At the HSE06@PBE level, tetragonal Pb2CsCl5 (on the lattice of CsPb2Br5) shows a computed VBM–CBM gap of 4.68 eV. Measurements on unstrained Pb2CsCl5 (I4/mcm) find an optical gap of 4.46 eV (powder, diffuse reflectance onset).

At the HSE06@PBE level, ordered Ge1.5Si1.5N4 [P-6] (-1% biaxial strain in the (0001) plane) shows a computed VBM–CBM gap of 4.89 eV.

According to HSE06@PBE, ilmenite-type zinc metasilicate [R-3] has a computed VBM–CBM gap of 5.94 eV.

At the LDA level, Ca3SiSe [P3m1] shows a computed VBM–CBM gap of 0.65 eV.

At the HSE06@PBE level, ordered Cd0.5Zn0.5GeO3 [R3] (on the lattice of CdZnSn2O6) shows a computed VBM–CBM gap of 2.41 eV.

According to GW (G₀W₀@PBE), PtHfS4 [P2/m] has a computed VBM–CBM gap of 1.36 eV.

According to HSE06@PBE, M'-YTaO4 [P2/c] (+2.4% biaxial strain in the (010) plane, other dimensions held) has a computed VBM–CBM gap of 5.91 eV. When YTaO4 (P2/c) is measured, the optical gap is 5.1 eV (at an unstated temperature, from absorption and luminescence, on a powder).

According to HSE06@PBE, GaCsS2-mC16 (+0.5% uniaxial strain along [010]) has a computed VBM–CBM gap of 4.03 eV.